Q: What does PBEsol+D3 give for KBiO$_3$ (potassium bismuth oxide) [R$\bar{3}$c]?
A: The highest Γ-point phonon frequency of the simulation cell is 593.8 cm^-1.

Task: estimate the r²SCAN result for the (1 0 0) surface plane of WAs$_2$ (tungsten arsenide) [C2/m] (8.0 Å thick) (remark: doubtful: it includes the strain energy of another functional's geometry).
Answer: E$_{surf}$ 1.26 J/m^2

Task: estimate the GGA-PBE result for the (1 0 1) surface plane of Co$_2$B (cobalt boride) [I4/mcm] (8.1 Å thick).
Answer: net magnetic moment μ 0.72 μB/atom

Q: What does WC give for a 2D sheet of BiTaSe$_4$ (bismuth tantalum selenide)?
A: The N(E) within ~0.4 eV of E$_F$ is 0.303 states/eV per atom.

Q: What does PET-OMAD-S (machine-learned potential) give for ordered Cd$_{0.5}$Hg$_{0.5}$S [P$\bar{4}$m2]?
A: The θ$_D$ from the mean sound velocity is 182.4 K.

Task: estimate the GGA-PBEsol result for Sb substituting for Se in Pb2SeTe [P-1] (1 in 8) (remark: doubtful).
Answer: ΔE$_{sub}$ 1.59 eV

Q: What does GGA-PBE give for Cd4SeS3 [P-43m]?
A: The θ$_D$ from the mean sound velocity is 206.7 K.

Q: What does r²SCAN give for a slab cut parallel to the (11$\bar{2}$0) plane of VSe (vanadium selenide) (~7 Å thick, outermost Se replaced by S)?
A: The calculated band-gap energy is 0.00 eV.

Q: What does r²SCAN give for KCrS$_2$ (potassium chromium sulfide) [R$\bar{3}$m]?
A: The formation energy is -1.25 eV atom⁻¹.

Q: What does GGA-PBEsol give for Sb$_2$SeTe$_2$ [C2/m] (remark: without LO-TO splitting)?
A: The highest-frequency Γ mode without LO–TO splitting is 178 cm^-1.
In experiments on Sb2SeTe2 (rhombohedral tetradymite-type, R-3m), the highest zone-centre phonon is 168 cm⁻¹ (300 K, polarised micro-Raman).

Q: What does r²SCAN give for ordered Sn$_{0.2}$Ge$_{0.8}$S$_{0.2}$Te$_{0.8}$ [R3m] (remark: doubtful: it includes the strain energy of another functional's geometry)?
A: The formation energy is -0.09 eV atom⁻¹.

Task: estimate the DFT-LDA result for MgSnCS [R3m].
Answer: V/N 20.0 Å3/atom